## Cu4InBi (space group P-6m2), at 8 GPa
DFT (PBE) results
cell volume per atom: 15.9 Å³/atom

## cubic HfO2
WC results
cell volume per atom: 10.7 Å³/atom
measured: volume 11.15 Å³/atom (diffraction)

## elpasolite LaLiCs2Cl6 (space group Fm-3m)
DFT-LDA results
cell volume per atom: 27.9 Å³/atom

## ordered Mg0.2Cd0.2Zn0.6O (space group R3m), -1.5% equibiaxial strain in (10-10)
DFT (PBE) results
cell volume per atom: 13.0 Å³/atom

## ordered Si0.5Ge0.5 (space group Imm2)
r2SCAN meta-GGA results
cell volume per atom: 21.3 Å³/atom

## Sc2GaAl3N6 (space group Cm), +1% biaxial strain in the (100) plane
PET-OMAD-S+D3(BJ) (machine-learned potential) results
cell volume per atom: 9.5 Å³/atom

## AlSc2P3 (space group P-6m2), at a pressure of 10 GPa
DFT (PBEsol) results
cell volume per atom: 16.4 Å³/atom

## SnGePb4 (space group P3m1), at 0.5 GPa
r2SCAN meta-GGA results
cell volume per atom: 37.0 Å³/atom

## ordered In0.5Ga0.5As (space group Cm), Cm-ordered, unlike-pair fraction 44%
PET-MAD-S 1.6+D3(BJ) (machine-learned potential) results
cell volume per atom: 25.2 Å³/atom

## AlMn (space group Pm-3m)
DFT-LDA results
cell volume per atom: 11.9 Å³/atom

## Mg4Sb2O (space group I4/mmm)
DFT (PBEsol) results
cell volume per atom: 19.1 Å³/atom

## NiCuSe2S2 (space group P2/m), +0.5% uniaxial strain along [001]
DFT (PBEsol) results
cell volume per atom: 16.7 Å³/atom

## InI (space group Cmcm)
PET-MAD-S 1.6 (machine-learned potential) results
cell volume per atom: 37.2 Å³/atom
measured: volume 37.20 Å³/atom (diffraction)

## NbVN2 (space group P3m1)
DFT-LDA results
cell volume per atom: 11.5 Å³/atom

## ordered W0.5Mo0.5Co3 (space group P-6m2), -0.5% equibiaxial strain in (0001)
EAM (force field) results
cell volume per atom: 12.1 Å³/atom

## Ga4Na (space group I4/mmm)
PET-OMat-S (machine-learned potential) results
cell volume per atom: 20.8 Å³/atom
measured: volume 20.17 Å³/atom (diffraction)

## FeNiRbAs2 (space group I-4m2)
DFT (PBE) results
cell volume per atom: 21.1 Å³/atom

## HfSnS2Se2 (space group P3m1)
optB88-vdW results
cell volume per atom: 25.0 Å³/atom

## Cu7AgO4 (space group R-3m), [1-100] axis strained uniaxially by -3%
PET-OMat-S+D3(BJ) (machine-learned potential) results
cell volume per atom: 13.1 Å³/atom

## Mg3H4O5 (space group P-3m1), -2% uniaxial strain along [1-100]
r2SCAN+D3(BJ) results
cell volume per atom: 7.9 Å³/atom

## Y2Sc3Al2N7 (space group R3m)
PET-MAD-S 1.6+D3(BJ) (machine-learned potential) results
cell volume per atom: 11.2 Å³/atom

## Co5La (space group Cccm), [010] axis strained uniaxially by -1.2%
DFT-LDA results
cell volume per atom: 13.1 Å³/atom
measured: unstrained Co5La (P6/mmm): volume 14.96 Å³/atom (diffraction)

## low quartz (SiO2), +1.6% equibiaxial strain in (0001)
r2SCAN meta-GGA results
cell volume per atom: 13.0 Å³/atom
measured: unstrained SiO2 (P3221): volume 12.57 Å³/atom (diffraction)

## ordered AlAs0.5Sb0.5 (space group P-4m2), [100] axis strained uniaxially by -2%
r2SCAN meta-GGA results
cell volume per atom: 25.8 Å³/atom

## TiCo6SiGe5 (space group P6mm), at a pressure of 5 GPa
DFT-LDA results
cell volume per atom: 11.7 Å³/atom

## BiCd2AsS6 (space group P-31m), P-31m-ordered, unlike-pair fraction 67%
DFT (PBE) results
cell volume per atom: 25.7 Å³/atom

## MnP-type NiSi, +0.5% equibiaxial strain in (001)
DFT (PBEsol) results
cell volume per atom: 11.9 Å³/atom
measured: unstrained NiSi (Pnma): volume 12.10 Å³/atom (diffraction)

## Ge2SnS2Te (space group Imm2)
PET-OMat-S (machine-learned potential) results
cell volume per atom: 25.1 Å³/atom

## Ca3CTe (space group Pm-3m), [001] axis strained uniaxially by -2.25%
DFT (PBEsol) results
cell volume per atom: 24.0 Å³/atom

## GeSiN2O (space group Cm)
MACE-MPA-0 (machine-learned potential) results
cell volume per atom: 13.1 Å³/atom

## spinel Mg2SiO4
PET-OMAD-S+D3(BJ) (machine-learned potential) results
cell volume per atom: 9.3 Å³/atom
measured: volume 9.36 Å³/atom (diffraction)

## GeZrO3 (space group Amm2)
DFT (PBEsol) results
cell volume per atom: 13.9 Å³/atom